Calculated properties

At the DFT-PBEsol level, FePd3Cu3Al (space group P-4m2) shows an atomic volume of 13.0 Å^3/atom.
At the MACE-MPA-0 (machine-learned potential) level, Ge₂ZrSnO₆ (space group P4/mmm) shows an atomic volume of 13.8 Å^3/atom.
At the rigid-ion Morse (force field) level, tetragonal SrSnO₃ shows an atomic volume of 13.4 Å^3/atom. Measurements on SrSnO3 (Pnma) find a volume of 13.07 Å³/atom (diffraction).
According to DFT-PBEsol, Zr₃Ag₃Hg₂ (space group Pmm2) (at 8 GPa) has an atomic volume of 18.2 Å^3/atom.